Computed values

Calculations on PdSeO4 in C2/c (+1.2% shear strain between [100] and [010]) with PBEsol yield an average distance from each atom to its closest neighbor of 1.741 Å, a shortest O–neighbor distance in the first coordination shell of 1.689 Å and a longest O–X distance (X = first-shell neighbor) of 1.695 Å.

Calculations on trigonal Te in P3221 with PBE yield a volume of 34.7 Å³ per atom. When Te (P3221) is measured, the volume is 33.99 Å³/atom (diffraction).

With PBEsol, we obtain for scandium tantalate (ScTaO4) in Pmn21 a theoretical E_g (direct) of 4.181 eV.

With AM05, we obtain for an isolated sheet of Br2CrNiS2 a total magnetic moment per atom of 0.46 Bohr magnetons per atom.